DFT results

| compound | symmetry | system | functional | remark | result | experiment |
|---|---|---|---|---|---|---|
| AlLa2O6Sc | C2/m | +3% biaxial strain in the (100) plane | LDA | - | direction-averaged hole mass m_h (harmonic mean) 1.584 m_0; strain energy per atom 23.42 meV atom⁻¹; ⟨σ_∥⟩ (tension positive) 10.50 GPa | - |
| N2OTi2 | Cmc2_1 | - | LDA+U | doubtful: the k-points may have missed a band edge, or a crossing of bands | electron effective mass 0.88 m_0 | - |
| HfO7TiY2 | Cm | - | r²SCAN0 | - | calculated minimum direct band gap 5.464 eV | - |
| Ni2PdPt | C2/m | +1% uniaxial strain along [100] | EAM (force field) | - | strain energy per atom 0.823 meV atom⁻¹; uniaxial stress (tension positive) 2.013 GPa | - |
| SSeZr | - | 2D form, on the lattice of PtSSe | PBE | doubtful | IP 5.76 eV | - |
| HfO9Sr3TiZr | Amm2 | at 6 GPa | LDA | - | calculated E_gap 2.61 eV | - |
| layered perovskite MoO4Sr2 | I4/mmm | +6.75% shear strain between [001] and [100] | PET-OMat-S (machine-learned potential) | - | strain energy per atom 11.75 meV atom⁻¹; tangential stress 3.662 GPa | - |
| GeO4Pb3 | Cm | - | HSE06@PBE | - | calculated E_gap 2.40 eV | - |
| InS | - | sheet | HSE06@PBE | - | calculated E_gap 2.76 eV | - |
| face-centered cubic Ru | - | - | PBE | - | stiffness matrix element C44 246.8 GPa; Hill-averaged Poisson ratio 0.248; longitudinal wave velocity of the polycrystalline aggregate 6.782 km s⁻¹; isotropic aggregate V_S 3.927 km s⁻¹; Θ_D (elastic) 540.7 K | Ru (A3, P63/mmc): Debye temperature 580 K; Ru (hcp, P63/mmc): Poisson's ratio 0.25 (298 K, annealed), longitudinal speed of sound 6530 m/s (293 K), transverse speed of sound 3740 m/s |
| rock salt ClK | Fm-3m | - | CHGNet 0.3.0 (machine-learned potential) | without LO-TO splitting | highest optical phonon frequency at Γ 119 cm^-1 | highest zone-centre phonon 145.4 cm⁻¹ |
| KTaO3 | Pm-3m | +1.5% uniaxial strain along [110] | GW (G₀W₀@PBE) | - | calculated minimum direct band gap 4.008 eV | unstrained KTaO3 (Pm-3m): smallest direct gap 4.15 eV (295 K, spectroscopic ellipsometry) |